Computed values

We ran GGA-PBEsol on hcp cadmium metal (remark: without LO-TO splitting) and found that its highest phonon wavenumber at q = 0 (without LO–TO splitting) is 88 1/cm.

When Al4CO4 (aluminum tetraoxycarbide) (space group Cmc2_1, No. 36) (uniaxial [010] strain of +2%, laterally clamped) is calculated with HSE06, the computed direct gap Eg,dir is 5.252 eV.

When Ga3Sc2La (space group P4/mmm, No. 123) ((001) in-plane biaxial strain of -0.8%) is calculated with HSE06, the N(E) within ~0.2 eV of EF is 0.360 states/eV per atom, the strain energy per atom is 0.916 meV/atom and the average of the two in-plane principal stresses (tension taken as positive) is -0.885 GPa.

When Nb2CN (space group P3m1, No. 156) is calculated with PET-OMat-S (machine-learned potential), the formation enthalpy is -0.35 eV per atom.

When Sn4GeSe5 (space group R-3m, No. 166) is calculated with LDA, the V/N is 24.8 Å³ per atom.

When Pt3ZrMg2 (space group P4/mmm, No. 123) is calculated with r2SCAN+SOC (remark: doubtful), the N(E) within ~0.2 eV of EF is 0.455 states/eV per atom.

We ran PBEsol+DMFT on VB2 (vanadium diboride) (space group R-3m, No. 166) and found that its max. long-lived d moment (PM state) is 0.201 Bohr magnetons, its highest instantaneous on-site magnetic moment of the d electrons is 1.777 Bohr magnetons and its quasiparticle mass enhancement is 1.253.

When GeSi3 (space group Cc) (+1.5% uniaxial strain along [100]) is calculated with MS-B86bl, the N(E) within ~0.2 eV of EF is 0.043 states/eV per atom.

We ran PET-OMat-S (machine-learned potential) on Zn2Pt3NiLa4 (space group Cm, No. 8) and found that its Hill-averaged shear modulus GH is 23.36 GPa, its VRH Young's modulus is 63.93 GPa, its frequency of the highest optical mode at Γ in the computed cell is 172.3 1/cm, its mixing energy relative to La2Ni2Zn and La2Pt2Zn in the Immm structure is -3.883 meV/atom, its VRH Poisson's ratio is 0.368 and its polycrystalline longitudinal sound velocity is 3.381 km/s.

In the lab, Mg0.25Zn0.75O (alloy, wurtzite, P63mc) shows a band gap of 3.8 eV (film, 300 K, optical absorption). We ran v2-sregTM on Zn3MgO4 (space group I-42m, No. 121) (+0.5% uniaxial deformation along [100]) and found that its computed energy band gap is 1.37 eV.

We ran PET-OMat-S+D3(BJ) (machine-learned potential) on In2Sb2S3Se3 (space group R3m, No. 160) ((0001) in-plane biaxial strain of +2%) and found that its softest optical mode frequency at q = 0 (negative if unstable) is 24.04 1/cm.

We ran HSE06 on PbSn3Si (space group R3m, No. 160) and found that its computed energy band gap is 0.00 eV.

We ran r2SCAN+D3(BJ)-ATM on AuRbO2 (space group Cmcm, No. 63) and found that its static εr is 5.8.

We ran LDA (VWN) on Nb2Te (space group P4/nmm, No. 129) and found that its N(E) within ~0.4 eV of EF is 0.672 states/eV per atom.

When Ni3Hf (space group Pm-3m, No. 221) is calculated with optB88-vdW, the softest optical mode frequency at q = 0 (negative if unstable) is 137.3 1/cm.

When Ti2Se (space group P6_3/mmc, No. 194) is calculated with OFR2, the N(E) within ~0.2 eV of EF is 0.652 states/eV per atom.